Compound	Symmetry	System	Functional	Cell volume per atom [Å^3/atom]	observed
rock-salt BaSe	Fm-3m	at 4 GPa	PET-OMat-S (machine-learned potential)	34.1	BaSe (Fm-3m) at ambient pressure: volume = 35.94 Å³/atom (diffraction)
orthorhombic OsSe2	Pnnm	-	PET-OMat-S+D3(BJ) (machine-learned potential)	18.5	OsSe2 (Pa-3): volume = 17.52 Å³/atom (diffraction)
cubic LiNi2Sn	Fm-3m	-	r²SCAN	13.1	volume = 13.25 Å³/atom (diffraction)
beta′-CuZn	-	at 8 GPa	r²SCAN	11.8	CuZn (Pm-3m) at ambient pressure: volume = 12.77 Å³/atom (diffraction)
cubic CaMg3O4	Pm-3m	-	r²SCAN	10.6	-
rhombohedral CdCN2	R-3m	at 5 GPa	PET-MAD-S 1.6 (machine-learned potential)	12.5	CdCN2 (R-3m) at ambient pressure: volume = 13.10 Å³/atom (diffraction)
brucite-type CdH2O2	-	-	PBE+D3(BJ)	10.1	CdH2O2 (Cm): volume = 9.85 Å³/atom (diffraction)
hexagonal NbSiC2	P63mc	-	PET-OMat-S (machine-learned potential)	12.5	-
cubic AlGa3P4	P-43m	-	LDA	20.1	-
B1 CaSe	-	at 6 GPa	PET-OMAD-S (machine-learned potential)	22.9	-
Li	Im-3m	-3% biaxial strain in the (001) plane	WC	20.1	unstrained Li (Im-3m): volume = 21.05 Å³/atom (20 K, diffraction)
rutile SnO2	P42/mnm	started as Pnnm	TPSS	12.4	volume = 11.92 Å³/atom (diffraction)
D03 Cu3Al	-	-	r²SCAN	12.1	-
AlB2-type HfB2	P6/mmm	at 5 GPa	PET-OMAD-S (machine-learned potential)	9.5	HfB2 (P6/mmm) at ambient pressure: volume = 9.90 Å³/atom (diffraction)
hexagonal Na3P	P63/mmc	-2% equibiaxial strain in (0001)	PET-MAD-S 1.6 (machine-learned potential)	22.2	unstrained Na3P (P63/mmc): volume = 23.32 Å³/atom (165 K, diffraction)
GaN	-	-	SevenNet-0 (machine-learned potential)	11.7	volume = 11.52 Å³/atom (diffraction)
rhombohedral NaYS2	R-3m	-	PBEsol	22.1	volume = 22.49 Å³/atom (302 K, diffraction)
fluorite-type CoSi2	Fm-3m	+1% uniaxial strain along [110]	PBEsol	12.5	unstrained CoSi2 (Fm-3m): volume = 12.87 Å³/atom (diffraction)
tetragonal NbRh2Al	P4/mmm	-	LDA	14.0	-
Nb2GaC MAX phase	P63/mmc	-	PET-OMat-S (machine-learned potential)	14.8	-
CsCl-type MgRh	-	-	PBEsol	14.6	volume = 14.88 Å³/atom (diffraction)
cubic InTe	Fm-3m	-	PBE+D3(BJ)	29.9	volume = 29.22 Å³/atom (diffraction)
tetragonal Ca2ZnN2	I4/mmm	at 16 GPa	PBE	14.1	Ca2ZnN2 (I4/mmm) at ambient pressure: volume = 16.26 Å³/atom (diffraction)
orthorhombic Ru2CuAl	Pmm2	-	PBE	13.6	-